First-principles data

formula & symmetry & method & computed bandgap energy [eV] & experiment \\
\hline
SrRu2As2 & I4/mmm & PBEsol+SOC & 0.00 & band gap 0 eV (a metal, no gap) \\